Simulation summary

In experiments on C6H11I3N2O (P21/c), the volume is 13.64 Å³/atom (150 K, diffraction). C6H11I3N2O (space group P21/c) was studied in HSE, where its volume equals 16.1 Å³/atom. Within GGA-PBEsol, RbBiS2 (space group R3m) is found to have a volume of 28.1 Å³/atom. Ta5VCo10 (space group Immm) was studied in GGA-PBEsol, where its volume equals 12.4 Å³/atom. SrBi2O4 (strontium bismuth oxide) (space group C2/m, No. 12) ((100)-plane biaxial strain: -2%) was studied in BLYP+D3, where its hole mass (harmonic mean over directions) equals 1.820 m_e. C2F6Hg2O6S2 (space group P-1, No. 2) (under an applied pressure of 3 GPa) was studied in SevenNet-0+D3(BJ) (machine-learned potential) (remark: without LO-TO splitting), where its highest zone-center phonon frequency equals 1167 cm-1. intermetallic Na6CdSn2 (space group C2/m, No. 12) ((100)-plane biaxial strain: -2%) was studied in GGA-PBEsol, where its volume equals 27.7 Å³/atom. Ni2Ge (nickel germanide) (space group P4/nmm, No. 129) ((001)-plane biaxial strain: +1%) was studied in GGA-PBEsol, where its volume equals 12.1 Å³/atom. Within r²SCAN, CsFeH6RbZn (space group P3m1, No. 156) (remark: doubtful) is found to have a mean electron effective mass of 1.68 m_e.